First-principles data

WAlO4 [#65] | HSE06 | mean atomic volume: 9.8 Å³ per atom [measured: WAlO4 (C2/m): volume = 9.78 Å³/atom (diffraction)]
MgLaFe2Sb2 [#164] | PBEsol | ΔHf: -0.34 eV per atom
Sr2MgO2I2 [#12], under biaxial strain of +2% in the (001) plane | HSE06 | calculated minimum direct energy gap: 4.527 eV | E_strain: 5.009 meV per atom | avg. in-plane stress (+ = tension): 1.632 GPa
Ga3Al3N5P [Pmm2] | LDA | electronic density of states near the Fermi level (within about 0.4 eV): 0.041 states/eV per atom